Computed values

| Crystal | Space group | System | measured | Method | Remark | ω_max(Γ) [cm-1] |
|---|---|---|---|---|---|---|
| CsI | Fm-3m | - | CsI (Pm-3m): highest zone-centre phonon = 63.7 cm⁻¹ (give or take 1.7) | PBEsol | without LO-TO splitting | 62 |
| Ge3N4 | P31c | +1% biaxial strain in the (0001) plane | unstrained Ge3N4 (Fd-3m): highest zone-centre phonon = 856 cm⁻¹ (powder, Raman spectroscopy) | LDA | without LO-TO splitting | 886 |
| HgZnO2 | R3m | - | - | PET-OMAD-S (machine-learned potential) | without LO-TO splitting | 544 |
| ZrS2 | - | free-standing 2D crystal | - | MACE-MPA-0 (machine-learned potential) | without LO-TO splitting | 312 |
| Al5P4Bi | I-4 | - | - | PBEsol | without LO-TO splitting | 423 |
| CaMgZn4As4 | P2/m | -3.6% biaxial strain parallel to (001), zero out-of-plane strain | - | PET-OMAD-S (machine-learned potential) | without LO-TO splitting | 266 |
| TaW3 | Cmmm | - | - | PBEsol | without LO-TO splitting | 212 |
| ScPbSbBr2 | P-6m2 | - | - | rVV10 | without LO-TO splitting | 285 |